Computed values

compound & symmetry & system & experiment & functional & remark & result \\
\hline
fcc nickel & - & - & saturation moment per atom 0.62 μB (experimental value quoted from the CRC Handbook) & LDA & - & net magnetic moment μ 0.6 μB/atom \\
tungsten trisulphide (WS3) & Pm-3m & at 4 GPa & - & PBE & - & D(E) averaged from about 0.2 eV below to about 0.2 eV above EF 0.600 states/eV per atom; average vF 5.628 10⁵ m/s \\
Se3 Te1 Ti1 W1 & - & two-dimensional structure, biaxial in-plane strain ε = +0.75% & - & revPBE & doubtful & work function Φ 5.4 eV \\
Ge1 O6 Se2 & P2_1/c & in the TiSe2O6 lattice & - & PBE & - & average nearest-neighbor distance 1.762 Å; ⟨dNN⟩ (Ge site, 6-fold coordination) 1.954 Å \\
Ni3Al4 & C2/m & - & - & MEAM (force field) & doubtful: it relaxed to a cell whose proportions differ from the given one's by over 8% & bulk modulus 113 GPa \\
cesium tetrachlorocuprate(II) (Cs2CuCl4) & I4/mmm & - & - & PBEsol & - & formation energy from the elements -1.4 eV atom⁻¹ \\
C1 Ge6 Si5 & P3m1 & -2.4% biaxial strain parallel to (11-20) & - & PBE & - & D(E) averaged from about 0.4 eV below to about 0.4 eV above EF 0.084 states/eV per atom \\
C3 Ge1 Pb2 & C2/m & - & - & PBE & - & D(E) averaged from about 0.4 eV below to about 0.4 eV above EF 0.360 states/eV per atom \\
indium aluminum arsenide (InAl5As6) & P3m1 & - & - & AM05 & - & direction-averaged hole mass mh (harmonic mean) 0.253 mₑ \\
CoNb2O6 & P42/mnm & - & - & LDA & - & maximum atom-resolved spin moment 2.471 Bohr magnetons \\
rhombohedral germanium monotelluride & - & -0.8% biaxial strain parallel to (0001) & - & LDA & - & strain energy Es 1.095 meV per atom; average in-plane stress (tensile positive) -0.865 GPa \\
RuNi3Si8 & C2/m & - & - & r2SCAN+rVV10 & - & D(E) averaged from about 0.4 eV below to about 0.4 eV above EF 0.190 states/eV per atom \\
indium gallium aluminum phosphide (In2Ga2AlP5) & C222 & - & - & MS2 & - & effective mass of electrons 0.20 mₑ \\
indium(III) antimonide (InSb) & Fm-3m & in the InAs lattice & unstrained InSb (F-43m): shear modulus 23 GPa (isotropic average); unstrained InSb (zincblende, F-43m): Young's modulus 61.9 GPa (isotropic polycrystal average) & SevenNet-l3i5 (machine-learned potential) & - & Voigt–Reuss–Hill shear modulus 23.39 GPa; aggregate Young's modulus Y (VRH) 65.75 GPa; C11 236.9 GPa; C12 55.80 GPa; C44 4.78 GPa \\
Na2Au2PbGe & Cm & - & - & PBE & - & D(E) averaged from about 0.2 eV below to about 0.2 eV above EF 0.281 states/eV per atom \\
lithium aluminum selenide (LiAlSe2) & Pna2_1 & - & - & LDA & - & effective mass of electrons 0.24 mₑ \\